DFT results

1. silicon(IV) sulfide [P21/c]: PET-OMAD-S+D3(BJ) (machine-learned potential) formation energy -0.77 eV per atom [expt.: SiS2 (Ibam): formation enthalpy -250.6 kJ/mol (298 K)]
2. ordered InP0.25As0.75 [Pmm2], +3.6% isotropic strain within the (001) plane: GFN1-xTB (tight binding) (remark: without LO-TO splitting) highest zone-center phonon frequency 319 cm⁻¹
3. InTe [R3m], at 1.5 GPa: LDA calculated band gap 0.15 eV [expt.: InTe (I4/mcm) at ambient pressure: band gap 0.22 eV (polycrystal, optical absorption)]
4. AlB3N4 [Pmm2], at 8 gigapascals: PBE+D3(BJ) mean electron effective mass 0.58 electron masses
5. NaCl-type tin monophosphide: PET-MAD-S 1.6 (machine-learned potential) formation energy 0.00 eV per atom
6. NiFe2 [I4/mmm]: PET-OMat-S (machine-learned potential) volume 11.4 Å³ per atom
7. WS2, sheet: GGA-PBE formation energy -0.65 eV per atom
8. ordered Cs1.5K0.5AgSb [Pm], -1.5% isotropic strain within the (001) plane: HSE06@PBE calculated smallest direct gap 1.641 eV
9. CrGaO3 [R3c]: MACE-MPA-0 (machine-learned potential) shear modulus (Hill average) 86.14 GPa, Young's modulus (Hill average) 226.7 GPa, elastic constant C11 352.4 GPa, elastic constant C12 170.7 GPa, elastic constant C13 133.8 GPa, elastic constant C33 283.5 GPa
10. VSnS4, two-dimensional crystal: RPBE density of states within about 0.2 eV of the Fermi level 0.472 states/eV per atom, spin polarisation near the Fermi level 80.76 %, largest spin moment on one atom 1.081 μB
11. ordered Ga0.6Al0.4As0.8Sb0.2 [R3m]: GGA-PBEsol lattice constant a 4.078 Å, lattice constant c 50.03 Å, density 4.732 g/cm³, mean distance to the nearest neighbour 2.473 Å, shortest distance from Ga to its first shell of neighbours 2.455 Å, longest distance from Ga to its first shell of neighbours 2.638 Å
12. AlIn6P7 [I-4m2], +1.5% isotropic strain within the (001) plane: LDA volume 24.4 Å³ per atom
13. orthorhombic lanthanum yttriate [Pnma], Pnma starting geometry: LAK calculated smallest direct gap 5.238 eV
14. TlCsBr3 [Fm-3m], at the lattice parameters of CsTlCl3: GGA-PBE calculated band gap 0.00 eV
15. Rb4ZnHgCl8 [Pm]: SevenNet-l3i5 (machine-learned potential) volume 35.3 Å³ per atom
16. wurtzite SiGe [P63mc]: SevenNet-l3i5 (machine-learned potential) shear modulus (Hill average) 38.51 GPa, Young's modulus (Hill average) 98.05 GPa, energy relative to the Cm structure 32.40 meV/atom